* Tl3Ga3(TeO6)(AsO4)2 (space group P321), Zn on Ga's site: r²SCAN, against HSE06's band edges dopant acceptor ionisation energy from the valence-band edge 1.12 eV, depth of the deepest CTL from the closest band edge 1.12 eV
* SrSiO3 (space group P212121): HSE06 calculated smallest direct gap 6.71 eV
* Bi1 Se2 (space group C2/m): vdW-DF3-opt2 V/N 27 Å³/atom
* Ag2 S3 Si1 (space group Cmc2<sub>1</sub>): HSE06 calculated smallest direct gap 2.82 eV, calculated E<sub>g</sub> (with SOC) 2.31 eV
* tetragonal W<sub>5</sub>Si<sub>3</sub>, dilute Cu impurity: r2SCAN solution energy of Cu -0.08 eV, enthalpy of solution of Cu at saturation -0.08 eV, V(cell with one Cu solute) − V(pristine cell) 0.4 Å3, heat of solution at saturation minus that from the element 0.00 eV
* CsLiSn2 (space group Fd-3m): r²SCAN+rVV10 calculated band gap 0.6 eV
* Ge1 N4 Sr4(13-3) (space group C2/c): r2SCAN (remark: perhaps lowered by a distortion) surface energy 0.8 J/m2
* Nb2 S1 (space group P4/nmm): r²SCAN+rVV10 net magnetization 0.0 Bohr magnetons per atom
* C3 Pd2 V4 (space group P-3m1): LDA compression modulus 268 GPa
* Al3 Hf2 Na1 O12 Y2 (space group I4<sub>1</sub>/acd), element: Al: r²SCAN-L mean absolute magnetic shielding of the ²⁷Al nuclei 537 ppm, intersite spread of the ²⁷Al chemical shielding σ 1 ppm
* Al2 Ca1 N4 Sr2 (space group C2/c): an estimate of Ce³⁺'s light (PBEsol ΔSCF and a learned potential's force constants) estimated Stokes shift for trivalent cerium 0.29 eV, estimated FWHM of each of the two Ce³⁺ emission bands at 300 K 222 meV
* Ba1 Ge2 O12 Sr3 Ti2 (space group P4/mmm): r2SCAN ρ 5.92 g/cm³, signed distance to the hull of all other phases (positive above) 57 meV/atom, crystal binding energy relative to isolated atoms 5.86 eV/atom
* La2 O11 Si2 Ti2 (space group C2/m): HSE06 calculated smallest direct gap 3.38 eV
* N5 Th4 (space group R3m), non-spin-polarized: r²SCAN+D4 heat of formation -1.8 eV/atom
* Al2 Ba3 Te6 (space group R-3c): HSE06 V/N 40 Å³/atom
* RbKNaBiTe3 (space group P213): r²SCAN+rVV10 calculated band gap 1.9 eV